Computed values

| formula | space group | system | theory | remark | magnetization M [μB/atom] | measured |
|---|---|---|---|---|---|---|
| Mn<sub>2</sub>O<sub>3</sub> (manganese oxide) | R-3 | -2% biaxial strain in the (0001) plane | DFT-PBEsol | - | 1.51 | - |
| U<sub>2</sub>N<sub>2</sub>Te | P-3m1 | - | PBEsol+SOC | doubtful | 0.47 | - |
| CrPt<sub>6</sub>Pb intermetallic | P4/mmm | - | OFR2 | - | 0.37 | - |
| Fe<sub>3</sub>Co intermetallic | Cmmm | - | DFT-PBEsol | - | 2.22 | Fe0.75Co0.25 (alloy, Im-3m): saturation moment per atom = 2.45 μB (magnetization) |
| ScTi2Cr3 | P4/mmm | +3.6% biaxial strain in the (001) plane | DFT-PBEsol | doubtful | 0.00 | - |
| VBr<sub>2</sub>Cl | Ama2 | - | DFT-HSE06 | - | 0.50 | - |
| ZrTaCoSi2 | I-4m2 | - | WC | - | 0.31 | - |
| Ta<sub>3</sub>Cr<sub>3</sub>C<sub>2</sub>N<sub>4</sub> | P3m1 | - | PBEsol+SOC | - | 0.52 | - |